Within DFT (r2SCAN), a sheet of WMoS3Se (remark: without LO-TO splitting) is found to have a highest-frequency Γ mode without LO–TO splitting of 443 cm⁻¹.
tetragonal Pd2AuIn (space group P4/mmm) was studied in WC, where its ΔEf equals -0.4 eV atom⁻¹.
tetragonal RbK2P (space group P4/mmm) (67% unlike-species pairs, P4/mmm ordering) was studied in SevenNet-l3i5 (machine-learned potential), where its polycrystalline transverse sound velocity equals 1.740 km/s and its elastic Debye temperature θD equals 172.9 K.
monoclinic sodium antimony disulfide (space group C2/c) was studied in DFT-PBEsol, where its lattice parameter a equals 8.036 Å, its lattice parameter b equals 8.074 Å, its c lattice constant equals 6.812 Å, its D_calc equals 3.768 g cm⁻³, its average nearest-neighbor distance equals 2.576 Å and its angle β between the conventional lattice vectors a and c equals 123.6 °. In experiments on it, a = 8.249, b = 8.278, c = 6.851 Å (monoclinic, powder XRD, on the paper's own axes). In experiments on NaSbS2 (β, NaCl type, high-temperature modification, Fm-3m), the density is 3.54 g/cm³ (directly measured, not X-ray density).
Ni2CoAgIn2 (space group Amm2) was studied in MACE-MPA-0 (machine-learned potential), where its min. optical phonon freq. at Γ (imag. as negative) equals 19.57 cm⁻¹.
Within DFT (r2SCAN), orthorhombic MgSc2Te4 (space group Ama2) (remark: doubtful) is found to have an electron effective mass m* of 2.13 m0.
cubic V3PtN (space group Pm-3m) was studied in DFT-PBEsol, where its bulk modulus equals 273 GPa.
Within PET-MAD-S 1.6 (machine-learned potential), CoIn3 (space group P42/mnm) (+1.6% biaxial strain in the (100) plane, other dimensions held) is found to have an energy relative to the unstrained structure of 5.353 meV per atom and an average in-plane normal stress (+ tensile, − compressive) of 2.510 GPa.
tetragonal MoFeGa (space group I4mm) was studied in DFT (LDA) (remark: doubtful: it includes the strain energy of another functional's geometry), where its ΔEf equals -0.1 eV atom⁻¹.
trigonal Cr2NbWN4 (space group P3m1) was studied in r2SCAN+rVV10, where its near-Fermi-level density of states (DOS, window half-width ≈ 0.2 eV) equals 0.373 states/eV per atom.
orthorhombic Zr4N3 (space group Cmmm) (biaxial ε∥ = -1.2%, (001) plane) was studied in DFT-PBEsol, where its computed VBM–CBM gap equals 0.0 eV.
Within evGW0@r2SCAN, Ga2B4As3Sb3 (space group P3m1) is found to have a computed VBM–CBM gap of 1.0 eV.
Within DFT (r2SCAN), RuAuF6 (space group R-3) (remark: doubtful: it includes the strain energy of another functional's geometry) is found to have a ΔEf of -1.6 eV atom⁻¹.
Within rMS-RPBEl, trigonal InB3N3Sb (space group P3m1) (remark: doubtful: it includes the strain energy of another functional's geometry) is found to have a ΔEf of -0.2 eV atom⁻¹.
Sr8CuN4 (space group R-3m) was studied in DFT-PBEsol, where its near-Fermi-level density of states (DOS, window half-width ≈ 0.4 eV) equals 0.286 states/eV per atom.
orthorhombic MnFe3Co3Pt (space group Pmm2) was studied in PBEsol+DMFT, where its largest persistent d-electron local moment in the paramagnet equals 3.285 μ_B and its largest instantaneous d-shell magnetic moment equals 3.518 μ_B.